We ran G0W0 from r2SCAN on Ca3ZrO5 (space group I4/mcm) and found that its theoretical QP gap at the G0W0 level is 4.59 eV. When orthorhombic CaLaAlO4 (space group Cmcm) is calculated with HSE06, the cell volume per atom is 12.0 Å³/atom. When rhombohedral In3GaO6 (space group R-3) is calculated with DD-r2SCANH with spin-orbit coupling, the minimum direct energy gap less the fundamental gap with the dielectric-dependent hybrid DD-r²SCANH is 0.08 eV. When the (001) surface of BaLa2O4 (space group Pnma) is calculated with r2SCAN, the IP is 4.54 eV. When trigonal BaGe4O9 (space group P321) is calculated with r2SCAN+rVV10, the cell volume per atom is 13.1 Å³/atom. As measured, BaGe4O9 (P3) has a volume of 13.17 Å³/atom (diffraction). When La2Cu5Ga3 (space group Pm) is calculated with r2SCAN, the theoretical E_gap is 0.00 eV. When orthorhombic GaOF (space group Cmmm) is calculated with HSE06, the magnetization M is 0.00 μB per atom. We ran r2SCAN+rVV10 on orthorhombic TaMo (111) (space group Cmmm) and found that its electron work function is 4.78 eV. We ran r2SCAN+rVV10 on orthorhombic Y2Co2Al (space group Immm) (remark: the magnetic order is undecided) and found that its largest atomic magnetic moment is 1.23 μB, its magnetic polarization J is 0.00 T, its magnitude of the spin polarisation P at the Fermi energy is 0.00 % and its magnetic energy difference ΔE = E_other − EFM (lowest-energy other order) is -1 meV per magnetic atom. We ran r2SCAN+rVV10 on orthorhombic Ba3Bi2O (space group Cmcm) and found that its particle elongation (Gibbs–Wulff construction) is 1.05, its flatness of the minimum-surface-energy crystal shape is 1.23, its area fraction of the dominant facet family in the Wulff shape is 26 %, its average surface energy of the equilibrium crystal shape is 0.546 J/m^2, its formation energy at a particle size of 5 nm is -1.505 eV per atom and its equilibrium crystal shape (ECS) sphericity Ψ is 0.95. We ran the RPA on the spins' coupling (on r2SCAN+U's orbitals) on rhombohedral CaVO2 (space group R-3m) and found that its RPA energy gain of ferromagnetic over antiparallel alignment is -124 meV per magnetic atom. When tetragonal Ba3HfTa4O15 (space group P4/mbm) is calculated with r2SCAN, the magnetization M is 0.00 μB per atom. When orthorhombic BaPd2Zn2 (111) (space group Fddd) is calculated with RPBE (remark: on (111), with the saddle 2.08 eV below the gas), the RPBE activation energy for O2 dissociation from the gas phase is 0.00 eV. We ran r2SCAN on a neutral S-site vacancy in stannite-type CuZn2InS4 and found that its net moment change per monovacancy (ΔM_vac) is 0.00 μB. We ran r2SCAN+rVV10 on Cd3ZnSe4 (space group P-43m) and found that its theoretical smallest direct gap is 1.17 eV. When an isolated Tc solute atom in orthorhombic Hf3BN2 (space group Immm) is calculated with r2SCAN, the Tc solution energy E_sol is 2.64 eV, the dissolution energy of technetium at saturation is 3.41 eV and the volume change per Tc solute atom is -3.8 Å3.